HfTe2 (P63mc), at 6 GPa by LDA+SOC => DOS near E_F (about ±0.2 eV) 0.345 states/eV per atom
cubic BaKP (F4̄3m) by PET-OMat-S (machine-learned potential) (remark: without LO-TO splitting) => highest optical phonon frequency at Γ 165 cm⁻¹
monoclinic BaCs₂Mg₂S₄ (C2/m) by TASK => m_e* 0.59 m0
orthorhombic GeLi₂Te₃ (Imm2) by PET-OMat-S (machine-learned potential) (remark: without LO-TO splitting) => highest optical phonon frequency at Γ 323 cm⁻¹
tetragonal AlNbPd₂ (P4/mmm), at 8 GPa by HSE06 => softest optical mode frequency at q = 0 (negative if unstable) 123.9 cm⁻¹
Y2CN2O2 (P-3m1), +6.75% shear strain between [11-20] and [1-100] by r²SCAN (remark: without LO-TO splitting) => highest optical phonon frequency at Γ 2141 cm⁻¹
rhombohedral Cs₂H₉Mg₃Rb (R3̄m) by r²SCAN => m_e* 0.40 m0
heazlewoodite-type Ni₃Se₂ by HSE03 => computed electronic band gap 0.00 eV
orthorhombic Cu₅IrTi₂ (C222) by PET-OMat-S (machine-learned potential) => volume per atom 13.3 Å3/atom
rhombohedral C₆InLu₃N₁₂ (R3) by r2SCAN+SOC => m_h* (harmonic average over directions) 1.825 m0, enthalpy of mixing ΔH_mix from the R3̄c end members Lu₂C₃N₆ and In₂C₃N₆ 4.666 meV atom⁻¹
Fe3PtNi2 (Cmmm) by r²SCAN => formation enthalpy -0.19 eV/atom
rhombohedral CaHfO₃ (R3̄) by PBEsol => volume per atom 13.3 Å3/atom
cubic antiperovskite Ca₃NSb, at 4.5 GPa by PBEsol => volume per atom 20.8 Å3/atom [measured: Ca3NSb (Pm-3m) at ambient pressure: volume 22.87 Å³/atom (diffraction)]
monoclinic Ca₂Cd₃Se₄Te (Cm), +2.25% axial strain along [100] at fixed cross-section by PBEsol => strain energy 3.614 meV atom⁻¹, uniaxial normal stress (compression negative) 2.010 GPa
cubic HgMg₂Sn (Fm3̄m) by HSE06 => volume per atom 22.6 Å3/atom
NaGeP (P3m1) by PET-MAD-S 1.6+D3(BJ) (machine-learned potential) => volume per atom 20.9 Å3/atom